Simulation summary

Compound, Space group, System, measured, Method, Remark, Result
K2CoSe2, Ibam, ferromagnetic (110) sheets with alternating magnetization, -, PBEsol, -, density of states within about 0.4 eV of the Fermi energy 0.628 states/eV per atom; maximum site-projected spin moment 2.123 μB; ΔE vs. the FM-initialized calculation -6.93 meV per Co atom
TiNb4VN6, Pmm2, external pressure of 12 GPa, -, BLYP, -, density of states within about 0.4 eV of the Fermi energy 0.526 states/eV per atom
Pd3Ni4, R3m, without spin polarization, -, LDA, doubtful, density of states within about 0.4 eV of the Fermi energy 1.948 states/eV per atom
Co3Ni3Sn4S4, Cm, -1.6% isotropic strain within the (001) plane, -, LDA, -, density of states within about 0.4 eV of the Fermi energy 0.623 states/eV per atom
LuFe6Ge3Si3, P-6m2, +2.4% [0001] uniaxial strain, -, MS2, -, density of states within about 0.4 eV of the Fermi energy 0.494 states/eV per atom; spin polarisation of the electronic states near the Fermi level -26.38 %; maximum site-projected spin moment 1.491 μB
Ta2TiAl9, Fmmm, -, -, PBE, -, density of states within about 0.4 eV of the Fermi energy 0.271 states/eV per atom
Y5Ni2Bi, I4/mcm, +1.2% biaxial strain in the (001) plane, -, PBEsol, "doubtful: the average over energy may be far from the value at the Fermi level itself, and can even change the other way", density of states within about 0.4 eV of the Fermi energy 1.033 states/eV per atom
WTiO4, Pmn21, -, -, r2SCAN, "doubtful: the average over energy may be far from the value at the Fermi level itself, and can even change the other way", density of states within about 0.4 eV of the Fermi energy 0.405 states/eV per atom
Hf3CoNiSi3, Amm2, +1.6% biaxial strain in the (001) plane, -, PBE, -, density of states within about 0.4 eV of the Fermi energy 0.645 states/eV per atom; strain-induced change in total energy 5.735 meV per atom; average in-plane stress (σ_xx + σ_yy)/2 (tensile > 0) 3.347 GPa
Ni5CuAl6, Cmmm, +1.2% shear strain between [001] and [100], -, PBEsol, -, density of states within about 0.4 eV of the Fermi energy 0.345 states/eV per atom; strain-induced change in total energy 0.671 meV per atom; shear stress τ 1.485 GPa
Ti12In2TlSn, P-6m2, -, -, r2SCAN+SOC, -, density of states within about 0.4 eV of the Fermi energy 1.039 states/eV per atom
hcp nickel, -, ferromagnetic (0001) sheets with alternating magnetization, -, PBEsol, doubtful, density of states within about 0.4 eV of the Fermi energy 2.280 states/eV per atom
CoNiSi4, R-3m, -, -, vdW-DF-cx, -, density of states within about 0.4 eV of the Fermi energy 0.217 states/eV per atom
CuAl2-type chromium diantimonide, -, ferromagnetic (100) sheets with alternating magnetization, "CrSb2 (orthorhombic marcasite, Pnnm): ordered moment = 1.9 μB (for Cr, neutron diffraction)", rSCAN, -, density of states within about 0.4 eV of the Fermi energy 0.596 states/eV per atom; maximum site-projected spin moment 2.413 μB
SrScCu10, P6/mmm, +3% [0001] uniaxial strain, -, optB88-vdW, -, density of states within about 0.4 eV of the Fermi energy 0.498 states/eV per atom
tetragonal pentatantalum trisilicide, -, -, -, PBEsol, -, density of states within about 0.4 eV of the Fermi energy 0.377 states/eV per atom